Calculated properties

rev-vdW-DF2 gives rhombohedral Cd6ZnS7 (R3m) an E_form of -0.76 eV/atom.
MACE-MPA-0 (machine-learned potential) predicts that cubic ScPdNiIn (F-43m) has an E_form of -0.61 eV/atom.
HSE06 gives orthorhombic Rb2HgBi (Cmcm) an E_form of -0.27 eV/atom.
SG4 predicts that monoclinic Mg4S2SeTe (Cm) has an E_form of -1.10 eV/atom.
r²SCAN+SOC predicts that hexagonal AuMg5 (P-62m) has an E_form of -0.23 eV/atom.
PBEsol gives AgMg2GaTe4 (I-42m) an E_form of -0.51 eV/atom.
r²SCAN+D3(BJ) gives monoclinic HgSbO2I (P2_1/m) an E_form of -0.95 eV/atom.
PBEsol gives tetragonal CsInS2 (I-4m2) an E_form of -0.95 eV/atom.
optB88-vdW gives TiTaNbIr (F-43m) an E_form of -0.50 eV/atom.
r2SCAN gives Ba2ZnO2I2 (C2/m) an E_form of -2.30 eV/atom.
PBEsol gives monoclinic InGaAl2P4 (Cm) an E_form of -0.43 eV/atom.
HSE06 predicts that rhombohedral silver indium telluride (R3m) has an E_form of -0.35 eV/atom. Experimentally, AgInTe2 (I-42d) has a formation enthalpy of -123 kJ/mol.
MS1 predicts that tetragonal ordered InP0.2As0.8 (I-4m2) has an E_form of -0.25 eV/atom.
mBEEF gives cubic SrHfF6 (Fm-3m) an E_form of -4.16 eV/atom.
PBEsol gives Cs3AuI2 (I4/mmm) an E_form of -1.16 eV/atom.
HSE06 gives Ba2SnPbO6 (C2/m) an E_form of -1.96 eV/atom.
PBEsol gives Sr2Si2As3P (C2) an E_form of -0.64 eV/atom.
PET-OMat-S+D3(BJ) (machine-learned potential) predicts that rhombohedral KNaPb2Br6 (R3) has an E_form of -1.46 eV/atom.
HSE06 gives Ni2CuSn (P63/mmc) an E_form of -0.02 eV/atom.
r²SCAN+SOC gives trigonal LaSn2Ge2 (P-3m1) an E_form of -0.30 eV/atom.
PET-MAD-S 1.6 (machine-learned potential) gives hexagonal Zr4B2SnGe (P-6m2) an E_form of -0.64 eV/atom.
HSE06 gives MgTaRu2 (Fm-3m) (remark: doubtful: it includes the strain energy of another functional's geometry) an E_form of -0.51 eV/atom.
BEEF-vdW gives tetragonal LiAgGa2S4 (I-42m) an E_form of -0.82 eV/atom.
r2SCAN gives orthorhombic CdAsP (I2_12_12_1) an E_form of -0.15 eV/atom.
r2SCAN predicts that ZrRuRhZn (Pmmm) has an E_form of -0.61 eV/atom.
MACE-MPA-0 (machine-learned potential) gives tetragonal MgPt2Al (P4/mmm) an E_form of -0.98 eV/atom.
PBEsol gives BaSrHf3S8 (Cm) an E_form of -1.79 eV/atom.
SG4 gives rhombohedral RbKBaSnI6 (R3) (remark: doubtful: it includes the strain energy of another functional's geometry) an E_form of -1.35 eV/atom.
HSE06 gives hexagonal TaW2MoP4 (P-6m2) (remark: doubtful: it includes the strain energy of another functional's geometry) an E_form of -0.67 eV/atom.
PET-OMAD-S (machine-learned potential) predicts that cubic distrontium silicide has an E_form of -0.37 eV/atom. In experiments on Sr2Si (Pnma), the formation enthalpy is -119.1 kJ/mol, or -0.4115 eV/atom (powder, 298 K, Knudsen effusion mass spectrometry and weight loss).
PBEsol gives BaPdP2 (Cmcm) an E_form of -0.87 eV/atom.
PBEsol gives tetragonal lithium thioantimonate (I-42m) an E_form of -0.85 eV/atom.